First-principles data

Q: What does HSE give for orthorhombic HfGe in Pnma?
A: The E_f is -0.72 eV atom⁻¹.

Task: estimate the PET-OMAD-S (machine-learned potential) result for monoclinic NbVReMoB4 in Cm (superlattice period 1 + 1).
Answer: K0 275 GPa

Q: What does r²SCAN give for rhombohedral Ti2ZnN in R-3m?
A: The volume per atom is 13.0 Å3/atom.

Task: estimate the GGA-PBEsol result for NiAs-type IrSn in P63/mmc.
Answer: E_f -0.22 eV atom⁻¹

Task: estimate the mTASK result for a two-dimensional (2D) nanosheet of MnSeTe (180°-twisted bilayer, Se-on-Se stacking).
Answer: calculated E_gap 0.00 eV

Q: What does HSE12 give for orthorhombic Ta2Mo2CoIrRh2 in Pmmm (superlattice period 2 + 2)?
A: The N(E) within ~0.4 eV of EF is 0.529 states/eV per atom.

Task: estimate the HSE result for monoclinic RbScSeS in Pm (superlattice period 1 + 1).
Answer: volume per atom 26.0 Å3/atom

Q: What does SevenNet-l3i5 (machine-learned potential) give for trigonal TiCo2P2 in P-3m1?
A: The K0 is 187 GPa.

Q: What does PET-OMAD-S (machine-learned potential) give for orthorhombic TiTaRe2Mo2 in Imm2 (superlattice period 1 + 1)?
A: The K0 is 243 GPa.

Q: What does PET-OMat-S (machine-learned potential) give for tetragonal Cs2Cd2SbBi in P4mm?
A: The volume per atom is 39.5 Å3/atom.

Q: What does PET-OMat-S (machine-learned potential) give for orthorhombic CdZn2SeTe2 in C222?
A: The volume per atom is 26.5 Å3/atom.

Task: estimate the r²SCAN result for trigonal PdNiIn2Bi in P3m1.
Answer: N(E) within ~0.4 eV of EF 0.472 states/eV per atom

Task: estimate the RPA@r2SCAN result for tetragonal SrLi2O2 in I41/amd.
Answer: E_f -2.24 eV atom⁻¹

Q: What does WC give for Fe4Co2SiGe in P-4m2 (1 + 1 superlattice)?
A: The magnetic moment per atom is 1.24 μ_B/atom.

Q: What does GGA-PBEsol give for rhombohedral HfTiFe3As2 in R3m (superlattice period 2 + 2)?
A: The hole effective mass mh* harmonically averaged over directions is 0.533 m0.

Task: estimate the r²SCAN result for tetragonal Mn2Fe4SiGe in P4/mmm (superlattice period 1 + 1).
Answer: magnetic moment per atom 1.83 μ_B/atom

Experimentally, ScNbO4 (P2/c) has a band gap of 4.8 eV (monoclinic wolframite-type, powder, UV-vis diffuse reflectance).
Task: estimate the LAK result for monoclinic wolframite ScNbO4.
Answer: calculated E_gap 4.18 eV

Q: What does r²SCAN give for monoclinic Ca2CdZnSe2S2 in Pm (superlattice period 2 + 2)?
A: The calculated E_gap is 2.10 eV.

Task: estimate the r²SCAN result for Pd2B in Pnnm.
Answer: N(E) within ~0.4 eV of EF 0.255 states/eV per atom, shear modulus (VRH average) 48.37 GPa, Hill Young's modulus EH 133.5 GPa, Hill-averaged Poisson ratio 0.380, aggregate compressional wave velocity VP 5.062 km s⁻¹ and transverse acoustic velocity vT in polycrystalline form 2.226 km s⁻¹

Task: estimate the rSCAN result for Zr2C in P-3m1.
Answer: calculated E_gap 0.00 eV

Q: What does rVV10 give for 1T-CrTe2?
A: The volume per atom is 26.8 Å3/atom.

Task: estimate the HSE result for trigonal Ir2In3 in P-3m1.
Answer: calculated E_gap 0.00 eV

Q: What does GGA-PBEsol give for orthorhombic SrCaMgGa7 in Pmm2 (superlattice period 1 + 1)?
A: The E_f is -0.40 eV atom⁻¹.

Q: What does r²SCAN give for monoclinic Li2TiCrSe4 in P2/m?
A: The magnetic moment per atom is 0.50 μ_B/atom.